DFT results

- Y2Sc5AlN8 [C2/m]: revPBE0 computed widest gap near the Fermi level 1.903 eV, computed gap between filled and empty levels 1.903 eV
- SrMgSe₂ [R3̄m]: HSE computed widest gap near the Fermi level 3.206 eV, computed gap between filled and empty levels 3.206 eV
- Cu₂HfSSe₂ [P1̄]: GGA-PBEsol computed widest gap near the Fermi level 0.493 eV, computed gap between filled and empty levels 0.493 eV
- LaHfNO2 [I212121], neutral Hf vacancy, 30-atom cell: HSE (remark: doubtful: the moment doesn't fit the electron count, so bands are partly filled on this k-mesh) computed widest gap near the Fermi level 2.304 eV, computed gap between filled and empty levels 0.000 eV, net spin moment of the cell 1 μB, largest spin moment on one atom 0.737 μB [expt.: undoped LaHfNO2 (Pnma): band gap = 3.35 eV]
- perovskite SrHfS₃ [Pnma]: GLLB-SC computed widest gap near the Fermi level 2.792 eV, computed gap between filled and empty levels 2.792 eV
- BeZnTe₂ [P3m1], In_Zn, 1/9 substitution: HSE computed widest gap near the Fermi level 1.819 eV, computed gap between filled and empty levels 0.000 eV
- CdGePAs [C2], Sb_Ge, 1/10 substitution: HSE computed widest gap near the Fermi level 0.788 eV, computed gap between filled and empty levels 0.000 eV
- scheelite LaNbO₄, Ta_Nb, 1/8 substitution: OFR2 computed widest gap near the Fermi level 4.240 eV, computed gap between filled and empty levels 4.240 eV [expt.: LaNbO4 (C2/c): optical gap = 4.35 eV (from a fit that allows for excitons, at an unstated temperature, by diffuse reflectance, on a powder)]
- LaY2LuO6 [R3]: GGA-PBEsol computed widest gap near the Fermi level 4.107 eV, computed gap between filled and empty levels 4.107 eV
- Cs₂ZnP₂Se₆ [P1̄], Cl_Se (site 1 of 6), 1/24 substitution: r²SCAN computed widest gap near the Fermi level 1.196 eV, computed gap between filled and empty levels 0.677 eV
- 2H-BaNiO₃ [P6₃/mmc], Rb_Ba, 1/6 substitution: GGA-PBEsol computed widest gap near the Fermi level 1.098 eV, computed gap between filled and empty levels 0.000 eV
- B2NP [P-4m2], Si substituting for N, 1 in 16: r²SCAN computed widest gap near the Fermi level 1.376 eV, computed gap between filled and empty levels 0.000 eV
- CsC₂O₂ [C2/m]: HSEsol computed widest gap near the Fermi level 4.190 eV, computed gap between filled and empty levels 4.190 eV
- Na₂H₆PtO₆ [P3̄], Sr_Na, 16.7% Sr doping: r2SCAN+D3(BJ) computed widest gap near the Fermi level 2.436 eV, computed gap between filled and empty levels 0.000 eV
- LuScHfO5 [Cmc21]: HISS+SOC computed widest gap near the Fermi level 7.144 eV, computed gap between filled and empty levels 7.144 eV
- Zr2PdS4 [I41/amd]: r2SCANh computed widest gap near the Fermi level 0.254 eV, computed gap between filled and empty levels 0.254 eV
- Sc₂MnS₄ [C2/m]: LC-ωPBE computed widest gap near the Fermi level 6.966 eV, computed gap between filled and empty levels 6.966 eV, largest spin moment on one atom 4.557 μB [expt.: Sc2MnS4 (cubic spinel, Fd-3m): ordered moment = 5.27 μB (single crystal, for Mn, 1.38 K, single-crystal neutron diffraction refinement)]
- InAl₅P₂Sb₄ [P1]: GGA-PBEsol computed widest gap near the Fermi level 0.329 eV, computed gap between filled and empty levels 0.329 eV
- Sc₃IrO₆ [R3̄], V_Sc⁰, 40 atoms/cell: LDA computed widest gap near the Fermi level 1.664 eV, computed gap between filled and empty levels 0.000 eV
- FrSrF₃ [Pm3̄m], Krᵢ⁰, 35 atoms/cell: HSE12s computed widest gap near the Fermi level 8.185 eV, computed gap between filled and empty levels 8.185 eV
- KAgRuF₆ [P312], Hᵢ⁰, 27 atoms/cell: HSE (remark: doubtful) computed widest gap near the Fermi level 1.087 eV
- Rb₂MgCdF₆ [P4/mmm], V_Cd⁰, 40 atoms/cell: B3LYP (remark: doubtful: the moment doesn't fit the electron count, so bands are partly filled on this k-mesh) computed widest gap near the Fermi level 6.096 eV, computed gap between filled and empty levels 0.000 eV, net spin moment of the cell 1.25 μB, largest spin moment on one atom 0.276 μB
- GeSi₁₁ [P31m]: SOGGA11-X computed widest gap near the Fermi level 2.605 eV, computed gap between filled and empty levels 2.605 eV
- Pb₆SSe₄Te [P1], V_Se⁰ (site 2 of 4), 36 atoms/cell: HSE computed widest gap near the Fermi level 0.598 eV, computed gap between filled and empty levels 0.598 eV
- Cu2ZnSiSe4 [Pmn21], Cr substituting for Si, 1 in 4: HSE computed widest gap near the Fermi level 0.728 eV, computed gap between filled and empty levels 0.567 eV, net spin moment of the cell 2 μB, largest spin moment on one atom 2.812 μB [expt.: undoped Cu2ZnSiSe4 (wurtz-stannite, Pmn21): band gap = 2.15 eV (indirect, E perpendicular to c, extrapolated to 0 K)]
- FrMnSb [P4/nmm], Si_Sb, 1/8 substitution: HSE computed widest gap near the Fermi level 0.494 eV, computed gap between filled and empty levels 0.306 eV, net spin moment of the cell 1 μB, largest spin moment on one atom 4.607 μB
- InGa3Al3Sb7 [P1], neutral Al-on-Sb antisite (site 1 of 7), 28-atom cell: HSE computed widest gap near the Fermi level 0.499 eV, computed gap between filled and empty levels 0.000 eV
- CdHg2SeTe2 [I-4m2], Cl substituting for Te, 1 in 10: HSE computed widest gap near the Fermi level 0.374 eV, computed gap between filled and empty levels 0.000 eV
- CuBS₂ [I4̄2d], As_B, 1/10 substitution: HSE computed widest gap near the Fermi level 1.762 eV, computed gap between filled and empty levels 1.762 eV [expt.: undoped CuBS2 (I-42d): band gap = 3.61 eV (powder, UV-Vis diffuse reflectance)]
- BaC2 [C2/c]: HISS computed widest gap near the Fermi level 3.754 eV, computed gap between filled and empty levels 3.754 eV
- Sn₃Ge₃STe₅ [P1], V_Sn⁰ (next to 6 Te), 24 atoms/cell: HSE computed widest gap near the Fermi level 0.473 eV, computed gap between filled and empty levels 0.000 eV
- Mg₄STe₃ [Pmn2₁], O_S, 1/4 substitution: r2SCANh computed widest gap near the Fermi level 2.913 eV, computed gap between filled and empty levels 2.913 eV